We ran r²SCAN+U on ScNiAg₂F₇ (#44) and found that its volume per atom is 13.8 Å³/atom.

We ran r²SCAN+U on a disordered solid solution of SrRu₀.₂₅Mo₀.₇₅O₃ (#123) and found that its volume per atom is 12.7 Å³/atom.

We ran DFT-r2SCAN on IrBa₃O₅ (#71) and found that its volume per atom is 16.7 Å³/atom.

When CrBaP₂O₇ (#2) is calculated with r²SCAN+U, the volume per atom is 13.2 Å³/atom. In experiments on it, the volume is 13.11 Å³/atom (diffraction).